Within r2SCAN+U, copper(I) perrhenate (space group Cmcm) is found to have a B0 of 29 GPa. Measurements on CuReO4 (I41cd) find a bulk modulus of 26 GPa (295 K, synchrotron X-ray diffraction in a diamond anvil cell with helium).
Within HSE06, CaPtSn2O6 (space group Cmmm) is found to have a calculated smallest direct band-gap energy Eg,dir of 2.12 eV.
Y₄Ba₃O₉ (space group R3) was studied in r2SCAN, where its B0 equals 112 GPa.
lutetium pyrosilicate (space group P2₁/c) was studied in HSE06, where its calculated smallest direct band-gap energy Eg,dir equals 6.67 eV, its calculated SOC-corrected band gap equals 6.65 eV, its volumetric mass density equals 6.26 g/cm3 and its energy relative to competing phases equals -15 meV per atom. Experimentally, Lu2Si2O7 (C2/m) has an optical gap of 7.15 eV (10 K, exciton peak in synchrotron VUV luminescence excitation). Experimentally, Lu2Si2O7 (thortveitite type, monoclinic, C2/m) has a density of 6.23 g/cm³.
Within Boltzmann transport at a constant relaxation time (r2SCAN's bands fitted to HSE06's, with spin-orbit coupling), Sc₂TeS (space group R3m) is found to have an intrinsic (undoped) thermoelectric power at 300 K of -69 μV K⁻¹, a transport effective mass of electrons for n = 10²⁰ cm⁻³ at 300 K of 0.29 m₀, a S (n-type, 10²⁰ cm⁻³, 300 K, constant τ) of -76 μV K⁻¹, an inertial (conductivity) effective mass at 300 K with 10²⁰ holes/cm³ of 0.37 m₀, a Seebeck coefficient at 300 K and a hole concentration of 10²⁰ cm⁻³ in the constant relaxation time approximation of -50 μV K⁻¹ and an n-type Fermi surface complexity factor Nv*K* at 10²⁰ cm⁻³ and 300 K of 17.3.
the ZnTl₂Te₂(010) surface (space group Ibam) was studied in r2SCAN, where its surface energy equals 0.11 J m-2.
Tl2HgCdO4 (space group P4/mmm) was studied in r2SCAN, where its volumetric mass density equals 10.93 g/cm3, its energy relative to competing phases equals 195 meV per atom, its E_coh per atom equals 2.75 eV/atom and its density of states at the Fermi energy equals 0.23 per eV per atom.
Within r2SCAN+U, TiCu₂Gd₂Sm₂O₁₀ (space group P2₁/c) is found to have a G-modulus of 72 GPa and an E of 188 GPa.